Simulation summary

- Cs₂SeCl₆ (cesium hexachloroselenate(IV)) [Fm3̄m, No. 225], (110) slab, 10.9 Å thin film: MS0 IP 6.81 eV
- KAlSeTe [I212121]: hybrid DFT (HSE06) calculated VBM–CBM gap 3.41 eV
- HfGeO₄ (hafnium germanate) [I4₁/amd, No. 141]: SevenNet-l3i5 (machine-learned potential) volume per atom 11.8 Å^3/atom; vs measured: HfGeO4 (I41/a): volume = 10.34 Å³/atom (diffraction)
- VMo₃N₄ [P6̄m2, No. 187]: RPA@r²SCAN mixing energy relative to MoN and VN in the P6̄m2 structure -13.16 meV atom⁻¹
- CdB2GeO6 [R-3], Zn substituting for Cd, 1 in 4: DFT (r2SCAN) substitution energy E_sub 0.07 eV
- Sn₆GeSi₉ [Cm, No. 8], phosphorus dopant on a silicon site (site 8 of 9), site fraction 1/27: DFT (LDA) (remark: doubtful: it includes the strain energy of another functional's geometry) substitution energy E_sub 0.31 eV
- MgCuSb [P6₃mc, No. 186], (101̄0) slab, 11.2 Å thin film: MS0 (remark: doubtful: it includes the strain energy of another functional's geometry) surface energy σ 0.99 J/m2
- RbBC4N4 [I41/a], Si substituting for B, 1 in 4: DFT (PBEsol) total spin moment per cell 1 μB, largest on-site spin moment 0.112 μB
- IrNi₇GeSi₇ [Pm, No. 6], zinc dopant on a nickel site (site 7 of 7), site fraction 1/14: DFT (LDA) (remark: doubtful: it includes the strain energy of another functional's geometry) substitution energy E_sub 1.91 eV
- SrZrPI [R3m, No. 160], (112̄0) slab, 4.0 Å thin film: rMS-RPBEl conduction band minimum below the vacuum level 2.24 eV
- Th₂S₂SeH₂, two-dimensional (2D) nanosheet: rMS-RPBEl calculated largest energy gap near the Fermi level 2.961 eV, calculated occupied-unoccupied gap 2.961 eV
- CsAlTe₂ [C2, No. 5], iodine dopant on a tellurium site (4-fold site), site fraction 1/16: DFT (LDA) (remark: doubtful: it includes the strain energy of another functional's geometry) substitution energy E_sub 0.25 eV
- Ir4CoAl5 [P4/mmm], (101) surface, 11.6 Å film: BEEF-vdW N(E) within ~0.2 eV of E_F 0.375 states/eV per atom
- Zn₃SSeTe [C2, No. 5], gallium dopant on a zinc site (next to 2 S and 2 Se), site fraction 1/15: DFT (PBEsol) (remark: doubtful: it relaxed to a cell whose proportions differ from the given one's by over 8%) total spin moment per cell 0.776 μB, largest on-site spin moment 0.192 μB
- SnSb₂Te₄ [R3̄m, No. 166], sulfur dopant on a tellurium site (3-fold site), site fraction 1/16: rVV10 substitution energy E_sub -0.16 eV
- RhPtAl₂ [Cmmm, No. 65], neutral antisite rhodium on the platinum sublattice, 32-atom host supercell: DFT (r2SCAN) N(E) within ~0.4 eV of E_F 0.293 states/eV per atom
- Mg2MnCl6, sheet: DFT (r2SCAN) IP 6.96 eV
- LiCN₄H₂O, silicon dopant on a carbon site in a sheet, site fraction 1/4: HISS (remark: doubtful) conduction band minimum below the vacuum level 1.35 eV
- MgScCu₂ [Fm3̄m, No. 225]: PET-OMat-S (machine-learned potential) E_f -0.22 eV per atom
- P₂S₃ (diphosphorus trisulfide) [Pmn2₁, No. 31]: HSE06+D3 a 10.58 Å, cell parameter along the b axis 5.322 Å, unit cell dimension c 4.554 Å, mass per unit volume 2.047 g/cm^3, avg. NN distance r_NN 2.111 Å, mean layer spacing 5.322 Å
- NaAuI3 [C2/m]: hybrid DFT (HSE06) calculated smallest direct gap 1.268 eV
- Sc₄SiAsS₂ [P2/m, No. 10], neutral missing arsenic atom, 32-atom host supercell: hybrid DFT (HSE06) N(E) within ~0.4 eV of E_F 0.262 states/eV per atom
- VCu₂ [P6/mmm, No. 191], (101̄0) slab, 7.2 Å thin film: DFT (PBEsol) electron work function 5.09 eV
- CdGaAsSe [R3m]: PET-OMat-S (machine-learned potential) shear modulus (VRH average) 24.59 GPa, Hill Young's modulus E_H 63.27 GPa, Poisson's ratio (Hill) 0.287, longitudinal wave velocity of the polycrystalline aggregate 3.962 km s⁻¹, polycrystalline transverse sound velocity 2.166 km s⁻¹, Debye temperature from elastic constants 240.8 K